Calculated properties

HfCu₂In intermetallic in Fm3̄m, (110) face, t_film = 6.7 Å | DFT (LDA) (remark: doubtful: it includes the strain energy of another functional's geometry) | γ_surf: 1.8 J/m2
zinc rhenium oxide ZnRe₂O₈ in P3̄m1 | TASK (remark: doubtful) | effective mass of electrons: 4.10 m0
Y2Sc6O in Fm-3m, Ti substituting for Y, 1 in 8 | DFT-r2SCAN | lattice parameter a: 9.411 Å | ⟨d⟩ from the doped site to its 12 NNs: 3.224 Å | ΔV_atom/V_atom: -2.099 %
ScHf₂Al₃ intermetallic in Imma | r2SCAN+SOC (remark: doubtful: it includes the strain energy of another functional's geometry) | enthalpy of formation: -0.4 eV per atom
magnesium vanadium iodide MgVI₄, neutral iodine vacancy (Vac(I)) (next to 1 Mg and 2 V) in a sheet, 36 atoms per supercell | DFT-HSE06 | ionization potential: 4.5 eV
triclinic WCuO₄, niobium on the copper site (NbCu), substitution level 1/4 | DFT-PBEsol (remark: not the ground state) | lattice parameter a: 4.676 Å | b-axis lattice constant: 4.942 Å | length of lattice vector c: 5.774 Å | ⟨d⟩ from the doped site to its 4 NNs: 1.984 Å | ΔV_atom/V_atom: 0.546 %
NiC4N2H8O4 in C2/m, sheet, 2 layers | rVV10 (remark: doubtful) | effective mass of electrons: 1.49 m0
(100)-oriented ReCs₂FBr₅ surface in I4mm, t_film = 14.9 Å | DFT-PBEsol (remark: not the ground state) | ionization potential: 5.3 eV
t-VLaO₄, ruthenium on the vanadium site (Ru(V)), substitution level 1/6 | DFT-HSE06 (remark: doubtful) | theoretical largest energy gap near the Fermi level: 1.913 eV; vs lab value: undoped VLaO4 (monoclinic monazite, P21/c): band gap 3.4 eV (powder, 300 K, diffuse reflectance)
ruthenium boride RuB₂, (110)-cut slab, ~7 Å thick | DFT-PBEsol | lattice parameter a: 4.025 Å | b-axis lattice constant: 5.436 Å | ⟨dNN⟩: 1.882 Å | height difference Δz between the highest and lowest atoms: 5.526 Å
TiPt₄Au₄ intermetallic in Cm | DFT-PBEsol | near-Fermi-level density of states (DOS, window half-width ≈ 0.4 eV): 0.420 states/eV per atom | energy of mixing ΔE_mix (reference states: TiPt₈ and TiAu₈, both in space group I4/mmm): -11.07 meV per atom
GeAs2Te4 in R-3m, Br substituting for Te (6-fold site), 1 in 16 | r2SCAN+rVV10 | lattice parameter a: 4.105 Å | length of lattice vector c: 40.34 Å | ⟨d⟩ from the doped site to its 6 NNs: 3.053 Å | ΔV_atom/V_atom: 0.994 %
titanium tin sulfide TiSnS₄ in P3m1, neutral tin vacancy (VSn) (site 2 of 2), 36 atoms per supercell | N12 (remark: doubtful: the moment doesn't fit the electron count, so bands are partly filled on this k-mesh) | theoretical gap between the highest occupied and lowest unoccupied levels: 0.000 eV
(112̄0)-oriented NiAs-type TiS surface, t_film = 14.4 Å | optB86b-vdW (remark: doubtful: it includes the strain energy of another functional's geometry) | γ_surf: 1.5 J/m2
ThCd2 in P6/mmm, (11-20) surface, 10.0 Å film | HISS | WF: 4.0 eV
LaRhAgGa2 in P4/nmm, (100) surface, 8.6 Å film | PET-OMAD-S (machine-learned potential) | γ_surf: 1.0 J/m2